Calculated properties

GLLB-SC predicts that As4P3Br3 in Cm has a hole effective mass (harmonic mean over directions) of 0.787 mₑ.

In experiments on CoAl2O4 (Fd-3m), the band gap is 3.9 eV (powder, nanostructure, diffuse reflectance). LDA+U gives CoAl2O4 in Fd-3m, no. 227 (remark: doubtful) a calculated largest energy gap near the Fermi level of 2.680 eV.

PET-OMAD-S+D3(BJ) (machine-learned potential) predicts that Cd5Se2Te3 in Cm, no. 8 has a formation energy per atom of -0.35 eV/atom.

LDA gives a sheet of Fe2PCl in P4mm (2 layers) (remark: doubtful) a DOS within ~0.2 eV of EF of 0.756 states/eV per atom.

PBE predicts that the (100) face of GaAl2N3 in Cmc2_1, no. 36 (film 14.1 angstroms in thickness) has an ionisation energy of 5.88 eV.

r2SCAN+D3(BJ) predicts that P substituting for Te (site 2 of 5) in Mo4Se3Te5 in Pm (20% P) has a unit-cell edge length a of 6.179 angstrom, a lattice constant b of 3.395 angstrom, a c-axis length of 12.80 angstrom, a mean distance between the dopant and its 3 nearest neighbours of 2.396 angstrom and a relative change in volume per atom of -6.306 %.

optB88-vdW gives a neutral Pt vacancy defect (Vac(Pt)) in PtCuAl3 in P3m1, no. 156 (30-atom supercell) a DOS within ~0.4 eV of EF of 0.225 states/eV per atom.

HSE06@PBE predicts that a (100) film of ZrO2 (about 7 Å thick, with S for the outermost O) has a calculated direct band gap of 2.605 eV.

PET-MAD-S 1.6 (machine-learned potential) predicts that the (111) face of Mg3Sc in Pm-3m, no. 221 (film 10.3 angstroms in thickness) has a specific surface energy of 0.91 J/m2.

PBE gives orthorhombic Mo2C a V/N of 12.5 Å³/atom.

rev-vdW-DF2 gives a neutral O vacancy defect (Vac(O)) (4-fold site) in MgPb3O4 in P4mm, no. 99 (32-atom supercell, referenced to the pure elements) an energy of formation of 3.63 eV.

r2SCAN gives TiWCN in P3m1 a DOS within ~0.4 eV of EF of 0.166 states/eV per atom, a spin polarisation in the vicinity of the Fermi level of -9.07 % and a maximum local spin moment of 0.738 μ_B.

LDA predicts that substitutional Zr on the Hf site (Zr(Hf)) in HfMoN2 in P-6m2, no. 187 (11.1% Zr-doped) has a DOS within ~0.4 eV of EF of 0.302 states/eV per atom.

PBEsol predicts that SrHfP2 in R-3m, no. 166 has a DOS within ~0.4 eV of EF of 0.175 states/eV per atom.

PBEsol gives TaNbAsP in Imm2 a DOS within ~0.2 eV of EF of 0.144 states/eV per atom.

SevenNet-l3i5 (machine-learned potential) predicts that substitutional Sb on the Te site (Sb(Te)) (next to 3 Mo) in WMoTe4 in P-6m2, no. 187 (1 of 16 replaced) (remark: doubtful: it includes the strain energy of another functional's geometry) has a substitutional energy of 0.70 eV.

PBEsol gives the (101) face of BaMn2P2 in I4/mmm, no. 139 (film 3.6 angstroms in thickness) an average nearest-neighbor distance ⟨dNN⟩ of 2.406 angstrom, a z_max − z_min of the slab's atomic positions of 2.430 angstrom and a minimum interatomic distance of 2.217 angstrom.

RPBE predicts that neutral H at an interstitial site (H(i)) in m-HfO2 (supercell of 24 atoms, under oxygen-rich conditions) (remark: doubtful: it includes the strain energy of another functional's geometry) has an energy of formation of 2.83 eV.

Experimentally, Si3N4 (amorphous) has a band gap of 5.0 eV (approximate value). LDA gives β-Si3N4 in P6_3/m, no. 176 a calculated bandgap energy of 4.07 eV.

PBE predicts that Co3Pd in Pmmm, no. 47 has a DOS within ~0.2 eV of EF of 1.014 states/eV per atom, a spin polarisation in the vicinity of the Fermi level of -72.74 % and a maximum local spin moment of 1.831 μ_B.

PBE gives a 2D sheet of In2SeS in R3m, no. 160 (3 layers thick) (remark: doubtful) an EA of 5.08 eV.

PBE gives Mn on a lattice site (Mn(Mo)) in Mo (1 of 32 replaced) (remark: doubtful) a substitutional energy of 0.39 eV.

PBE gives a (001) film of ZrSiO4 (about 13 Å thick, with Se for the outermost O) an ionisation energy of 4.62 eV.

HSE06@PBE predicts that the (11-20) surface of AlGaAs2 in P3m1 (12.0 Å film) has an ionisation energy of 5.56 eV.